Simulation summary

Compound, Space group, System, Method, Remark, Result, experiment
tetragonal CaTiO3, I4/mcm, on the lattice of SrTiO3, LDA, -, highest zone-centre vibration of the computed cell 790.2 cm⁻¹, -
Pr6Fe4Pt13, Im-3m, -, GGA-PBE, -, volume 20 Å³ per atom, -
HfWTi2Si4, "Pm, no. 6", (001)-plane biaxial strain: -1.5%, GGA-PBEsol, -, volume 15 Å³ per atom, -
B2 CsAu, -, -, r²SCAN+rVV10, -, calculated smallest direct gap 1.687 eV, -
ordered Hf0.5Ti0.5Si, "R-3m, no. 166", -, GGA-PBEsol, -, volume 17 Å³ per atom, -
HfPtSi, F-43m, "+2% biaxial strain in the (110) plane, other dimensions held", GW (G0W0@PBE), -, calculated band gap 1.4 eV, -
NiCuAl2, Cmmm, -, LDA, without LO-TO splitting, highest zone-center phonon 408 cm⁻¹, -
Ti3MoSi3Ge, Pmm2, +2.4% biaxial strain in the (100) plane, r²SCAN+rVV10, -, calculated band gap 0.0 eV, -
Al5P3As2, R3m, -, LDA, -, electron effective mass 0.31 electron masses, -
B2 NiSi, -, -, TPSS, -, density of states within about 0.2 eV of the Fermi level 0.330 states/eV per atom; mean Fermi velocity 6.746 10⁵ m/s, -
ordered Cd0.5Zn0.5S, "P3m1, no. 156", uniaxial [0001] strain of -2.4%, GGA-PBEsol, -, lattice constant a 3.969 Å; lattice constant c 6.375 Å; density 4.620 g/cm³; mean distance to the nearest neighbour 2.364 Å; shortest distance from Cd to its first shell of neighbours 2.475 Å; longest distance from Cd to its first shell of neighbours 2.496 Å, -
Cu4InBi, P-6m2, at 4 GPa, r²SCAN, -, lattice constant a 4.472 Å; lattice constant c 5.530 Å; density 10.02 g/cm³; mean distance to the nearest neighbour 2.540 Å; shortest distance from In to its first shell of neighbours 2.582 Å; longest distance from In to its first shell of neighbours 2.859 Å, -
Al3PAsSb, "Imm2, no. 44", fixed Ga3PAsSb cell, GGA-PBE, doubtful, electron effective mass 0.18 electron masses, -
Hg2SSe, R3m, -, GGA-PBE, doubtful, volume 29 Å³ per atom, -
FeCo2Ni, "P4mm, no. 99", fixed FeCo2Pd cell, GGA-PBEsol, -, density of states within about 0.2 eV of the Fermi level 0.969 states/eV per atom; mean Fermi velocity 3.038 10⁵ m/s; spin polarisation near the Fermi level -63.01 %; largest spin moment on one atom 2.804 μB, -
MgZnO2, R-3m, -1.5% uniaxial strain along [0001], GGA-PBEsol, -, volume 9 Å³ per atom, -
KLaTi2O6, "P4/mmm, no. 123", (001)-plane biaxial strain: +2.4%, GGA-PBEsol, -, calculated smallest direct gap 1.946 eV, -
NbPtS4, "P2/m, no. 10", -, rev-vdW-DF2, doubtful: it includes the strain energy of another functional's geometry, formation energy -0.8 eV per atom, -
HfWO5, "I4mm, no. 107", under an applied pressure of 6 GPa, GGA-PBE, -, calculated band gap 1.7 eV, -
Sr2ZrVO6, "P4/mmm, no. 123", -, PET-OMat-S (machine-learned potential), without LO-TO splitting, highest zone-center phonon 803 cm⁻¹, -
pyrite-type HAlO2, -, -, GGA-PBE, -, calculated smallest direct gap 5.496 eV, -
HfTi3Si2Ge2, Pm, -, r²SCAN, -, lattice constant a 5.106 Å; lattice constant b 3.715 Å; lattice constant c 6.716 Å; density 6.823 g/cm³; mean distance to the nearest neighbour 2.547 Å; β of the conventional cell 90.55 °, -
La3Al, "Pm-3m, no. 221", fixed La3In cell, LDA, -, bulk modulus 39 GPa, -
YPb2TaO6, "Amm2, no. 38", -, PW91, -, electron effective mass 0.43 electron masses, -
Zn2GaAl3O8, Cm, -2% uniaxial strain along [001], GGA-PBE, -, electron effective mass 0.30 electron masses, -
LaY3O6, R3, -1% biaxial strain in the (0001) plane, CHGNet 0.3.0 (machine-learned potential), -, volume 16 Å³ per atom, -
LaCuOS, "P4/nmm, no. 129", (110)-plane biaxial strain: +1.5%, PBE+U, -, electron effective mass 0.34 electron masses, -
Sn2CGe, "Cm, no. 8", -, PET-MAD-S 1.6 (machine-learned potential), -, lowest optical phonon at the zone centre (negative if imaginary) 38.69 cm⁻¹, -
ordered ReS1.5Se0.5, "P3m1, no. 156", under an applied pressure of 1.5 GPa, PBE+D3(BJ), -, density of states within about 0.2 eV of the Fermi level 0.745 states/eV per atom, -
ordered PtGe0.5Si0.5, "Pmc21, no. 26", -, GGA-PBEsol, -, formation energy -0.6 eV per atom, -
ZrSiC2, "P-6m2, no. 187", -, rev-vdW-DF2, -, elastic constant C33 187.3 GPa; elastic constant C44 70.15 GPa, -
WZ InP, -, -, GFN1-xTB (tight binding), -, volume 27 Å³ per atom, InP (F-43m): volume = 25.41 Å³/atom (diffraction)